First-principles data

When Sr2SnO4 (Cmce) at ambient pressure is measured, the optical gap is 4.6 eV (roughly, at an unstated temperature, by optical absorption).
Q: What does WC give for Ruddlesden-Popper Sr2SnO4 in I4/mmm (at 3 GPa)?
A: The calculated band gap Eg is 3.03 eV.